Calculated properties

formula  space group  system  functional  remark  result  experiment
ordered LiAgSnSb1.5As0.5  No. 42  -  PET-OMat-S (machine-learned potential)  -  bulk modulus 40 GPa  -
GaAl2PSbAs  P1  -  r2SCAN+rVV10  doubtful  hole mass (harmonic mean over directions) 0.243 m_e  -
Al4PSbAs2  I-4  neutral Sb-on-P antisite, 32-atom cell  PBEsol  -  calculated widest gap near the Fermi level 0.909 eV; calculated gap between filled and empty levels 0.909 eV  -
MoZrW2Te8  No. 6  -  r2SCAN+D3(BJ)+SOC  doubtful: it includes the strain energy of another functional's geometry  energy of formation -0.3 eV per atom  -
AlGa2N3 (010)  No. 71  6.2 Å film  PBEsol  -  surface energy 1.2 J/m²  -
B4N2AsP  No. 1  carbon substitutional on nitrogen (C_N) (site 1 of 2), 25% C  PBEsol  -  lattice constant a 3.277 Å; lattice constant b 5.084 Å; lattice constant c 5.574 Å; mean distance from the doped site to its 3 nearest neighbours 1.537 Å; change in volume per atom 1.168 %  -
3R-gallium monoselenide  -  2D sheet, 1 layer  r2SCAN+D3(BJ)  -  calculated band gap 2.6 eV  GaSe (R3m): band gap = 3.5 eV (film, doped, 1 layer, 77 K, Scanning tunnelling spectroscopy)
ordered Zr0.25Hf0.5Ti0.25N  No. 8  -  r2SCAN  doubtful: it includes the strain energy of another functional's geometry  energy of mixing from ZrTi3N4 and ZrHf3N4 in the C2/m structure 2.722 meV/atom  -
Ga2S2Te  No. 109  tin substitutional on gallium (Sn_Ga), 1 in 12  SevenNet-l3i5 (machine-learned potential)  -  substitution energy 0.9 eV  -
In2Ga2As3Sb  R3m  -  PBEsol  -  lowest optical phonon at the zone centre (negative if imaginary) 36.09 cm⁻¹  -
Ta  Im-3m  (001) surface, 11.5 Å film  AM05  -  work function 3.7 eV  work function = 4.15 eV (single crystal, (001) face)
orthorhombic ruthenium diboride (100)  -  7.1 Å film  r2SCAN  -  work function 4.9 eV  -
BaBiO2Cl  Cmcm  (100) surface, 5.8 Å film  PBE  doubtful: it includes the strain energy of another functional's geometry  surface energy 0.6 J/m²  -
L1₂-ordered Pt3Ag (111)  -  9.1 Å film  WC  -  calculated band gap 0.0 eV  -
ReRu  R-3m  (11-20) surface, 9.5 Å film  PBEsol  -  mean distance to the nearest neighbour 2.562 Å; distance between the film's outermost nuclei 7.846 Å; shortest distance between two atoms 2.467 Å  -
Bi2Ni  No. 12  -  PBE  -  density of states within about 0.2 eV of the Fermi level 0.482 states/eV per atom; shear modulus (Hill average) 19.51 GPa; Young's modulus (Hill average) 51.36 GPa; Poisson's ratio (Hill average) 0.316; longitudinal speed of sound in a polycrystal 2.585 km/s; transverse speed of sound in a polycrystal 1.341 km/s  -